hexagonal Zr₁₈Mo₈NiSi [P-6m2, No. 187] was studied in r2SCAN, where its density equals 7.25 g/cm³, its energy above competing phases equals 24 meV/atom, its cohesive energy equals 5.76 eV/atom and its states at Fermi level equals 0.79 per eV per atom.

triclinic La₆VN [P-1, No. 2] was studied in r2SCAN, where its density equals 6.01 g/cm³, its cohesive energy equals 4.41 eV/atom and its states at Fermi level equals 1.01 per eV per atom.

Within PBEsol, TiCrIr2 [I4/mmm] is found to have a largest atomic moment of 2.03 μB, a magnetisation of 0.00 T, a size of the spin polarisation at Fermi level of 0.00 % and a lead of parallel spins over the best other order of -82 meV per magnetic atom.

tetragonal Cu₄SnO₄ [P4/mmm, No. 123] was studied in r2SCAN+rVV10, where its density equals 6.69 g/cm³, its energy above competing phases equals 294 meV/atom, its cohesive energy equals 4.20 eV/atom and its states at Fermi level equals 0.25 per eV per atom.

Within r2SCAN, hexagonal NiNb₃S₆ [P6₃22, No. 182] is found to have a formation energy of -1.19 eV/atom.

triclinic Au₂SbO₃ [P-1, No. 2] was studied in r2SCAN+rVV10, where its density equals 11.63 g/cm³, its energy above competing phases equals 52 meV/atom, its cohesive energy equals 4.00 eV/atom and its states at Fermi level equals 0.12 per eV per atom.

Within r2SCAN, trigonal Li₂S (lithium sulfide) [P-3m1, No. 164] is found to have a volume of 14.2 Å³/atom. Measurements on Li2S (Fm-3m) find a volume of 15.62 Å³/atom (diffraction).

monoclinic TiAu₆ [C2/m, No. 12] (compare: mixture) was studied in BEEF-vdW, where its formation energy in BEEF-vdW equals -0.157 eV per atom, its spread of the formation energy over BEEF-vdW's ensemble equals 0.090 eV per atom, its spread of the energy above the mixture of its competing phases equals 2 meV per atom and its share of the ensemble in which it lies below the mixture of its competing phases equals 0.00 %.